{"formula": "Na2CdCl4", "sg": "Cmmm", "xc": "WC", "volume [Å³ per atom]": 25.2}
{"formula": "HfSeTe", "sg": "P3m1, #156", "xc": "sX-LDA", "volume [Å³ per atom]": 26.0}
{"formula": "TiTaCu2", "sg": "Pmmm, #47", "xc": "LDA", "volume [Å³ per atom]": 13.6}
{"formula": "Ra2SrS3", "sg": "Immm", "xc": "r2SCAN+rVV10", "volume [Å³ per atom]": 32.9}
{"formula": "Ba2V3O9", "sg": "P21", "case": "+1.5% uniaxial strain along [001]", "xc": "HSE06", "volume [Å³ per atom]": 15.2, "measured": "unstrained Ba2V3O9 (P21): volume = 14.70 Å³/atom (diffraction)"}
{"formula": "laitakarite (Bi4Se2S)", "xc": "LDA", "volume [Å³ per atom]": 28.3}
{"formula": "RuIr2Zn6Pd3", "sg": "Cmmm, #65", "xc": "optPBE-vdW", "volume [Å³ per atom]": 14.3}
{"formula": "Zn2Ga", "sg": "P-3m1, #164", "xc": "MACE-MPA-0 (machine-learned potential)", "volume [Å³ per atom]": 16.5}
{"formula": "NaLi3H4", "sg": "Pm-3m, #221", "xc": "r2SCAN", "volume [Å³ per atom]": 9.9}
{"formula": "VAu", "sg": "P4/mmm, #123", "xc": "r2SCAN", "volume [Å³ per atom]": 15.2}
{"formula": "Au5Cu4", "sg": "I4/mmm, #139", "xc": "MACE-MPA-0 (machine-learned potential)", "volume [Å³ per atom]": 15.6}
{"formula": "Nb5Mo3", "sg": "P4/mmm, #123", "case": "external pressure of 4.5 GPa", "xc": "PET-OMat-S (machine-learned potential)", "volume [Å³ per atom]": 16.9}